DFT results

Crystal	Symmetry	System	Functional	Remark	Result	expt.
pyrite-type CdSe2	Pa-3	neutral O interstitial, 24-atom cell	PBEsol	-	largest shift of a host atom 0.978 Å	-
Ti2Nb5 intermetallic	C2/m	(110)-oriented surface, d_slab = 13.5 Å	PBE	-	surface energy 2.16 J/m2	-
ZrOS	P213	-	PBEsol	-	volume 15.2 Å³/atom	volume 15.40 Å³/atom (diffraction)
Ta6SnPb intermetallic	Pm-3	-	WC	doubtful: it includes the strain energy of another functional's geometry	formation energy 0.09 eV/atom	-
KNa2SbS4	I-42m	-	AM05	-	mean electronic relative permittivity 4.346; long-wavelength refractive index (mean over directions) 2.085; birefringence (extraordinary less ordinary index) -0.012	-
Ag2In3 intermetallic	P-3m1	-	PBE	-	density of states within about 0.2 eV of the Fermi level 0.407 states/eV per atom	-
Zn5S3Se2	R3m	(11-20) surface, 7.7 Å film	PBEsol	-	ionization potential 6.00 eV	-
HfNi4P2 (hafnium nickel phosphide)	P4_2/mnm	-	r2SCAN	-	density 9.487 g/cm³; mean distance to the nearest neighbour 2.290 Å; lattice constant a 6.864 Å; lattice constant c 3.531 Å; mean distance from P to its 6 nearest neighbours 2.242 Å	-
MgZnO2 (magnesium zinc oxide)	P3m1	(11-20)-oriented surface, d_slab = 4.9 Å	PBEsol	-	mean distance to the nearest neighbour 1.902 Å; distance between the film's outermost nuclei 3.283 Å; shortest distance between two atoms 1.859 Å	-
VFeBr6	R3	sheet, 2 layers	rev-vdW-DF2	not the ground state	magnetic moment 0.76 μB/atom	-
HfTi3Si2Ge2	Pm	-	PBE	-	formation energy -0.66 eV/atom	-
Na2NiO2 (sodium nickel oxide)	C2/m	nickel-site gallium (GaNi), 1-in-7 replacement	PBEsol	doubtful: it relaxed to a cell whose proportions differ from the given one's by over 8%	net spin moment of the cell 0.961 μB; largest spin moment on one atom 0.318 μB	-
SnGeSeTe	R3m	(11-20) surface, 8.5 Å film	rev-vdW-DF2	-	calculated smallest direct gap 0.884 eV	-
PtAu	R-3m	(10-10) surface, 4.9 Å film	r2SCAN	-	work function 5.73 eV	-
WTiO4 (tungsten titanium oxide)	Imm2	(100)-oriented surface, d_slab = 6.0 Å	r2SCAN	doubtful: the gap is so narrow that the bands may be crossed or inverted	calculated band gap 0.09 eV	-
RuRh intermetallic	P4/mmm	-	PBEsol	-	volume 13.4 Å³/atom	-
chromium disulfide(110) surface	I-42d	d_slab = 9.0 Å	PBE	-	work function 5.51 eV	-
Cu3Sn intermetallic	P6_3/mmc	(0001)-oriented surface, d_slab = 4.3 Å	PBE	-	work function 4.36 eV	-
W2Mo2Te5SSe2	Cm	neutral interstitial fluorine atom (F_i), 24-atom simulation cell, with respect to the elemental phases	r2SCAN+rVV10	-	formation energy -1.52 eV	-
MgHgO2 (magnesium mercury oxide)	P3m1	(11-20)-oriented surface, d_slab = 8.4 Å	PBEsol	-	ionization potential 6.05 eV	-
InGaMgO4 (indium gallium magnesium oxide)	R3m	neutral indium-on-gallium antisite defect (InGa), supercell of 28 atoms	HSE06@PBE	-	calculated widest gap near the Fermi level 3.558 eV; calculated gap between filled and empty levels 3.558 eV	-
MnSnGe (manganese tin germanide)	P4/nmm	-	LDA	not the ground state	calculated band gap 0.00 eV	-
Hf3ZrC4	Cmmm	neutral C vacancy (next to 4 Hf and 2 Zr), 32-atom cell, from the pure elements	PBEsol	-	formation energy 1.25 eV	-
MnCoF4 (manganese cobalt fluoride)	Cmm2	-	PBE+rVV10L	-	largest spin moment on one atom 4.531 μB	-
InB2AlP4	Amm2	-	PBE	-	calculated widest gap near the Fermi level 0.442 eV; calculated gap between filled and empty levels 0.442 eV	-
LuAl3 intermetallic	P6_3/mmc	(0001)-oriented surface, d_slab = 4.6 Å	BLYP	-	work function 2.86 eV	-
FeCo2Pd2 intermetallic	C2/m	(001)-oriented surface, d_slab = 10.4 Å	PBEsol	-	density of states within about 0.2 eV of the Fermi level 0.964 states/eV per atom; spin polarisation near the Fermi level -70.45 %; largest spin moment on one atom 2.827 μB	-
Fe3Co2Pt intermetallic	P2/m	-	PBE	-	shortest distance between two atoms 2.408 Å	-
chalcopyrite copper indium diselenide	-	-	PBEsol	-	lattice constant a 5.775 Å; lattice constant c 11.59 Å	a = 5.781, c = 11.642 Å
NaIn2 intermetallic	P6/mmm	(10-11)-oriented surface, d_slab = 5.5 Å	PBE	-	work function 3.34 eV	-
cadmoselite (cadmium selenide)	-	selenium-site arsenic (AsSe), 1-in-18 replacement	PBEsol	-	lattice constant a 4.301 Å; lattice constant c 7.041 Å; mean distance from the doped site to its 4 nearest neighbours 2.571 Å; change in volume per atom -0.165 %	-
W2SnMoS6Se2	-	sheet	WC	doubtful: it includes the strain energy of another functional's geometry	energy of mixing from WMoS3Se and WSnS3Se as such sheets 125.3 meV/atom	-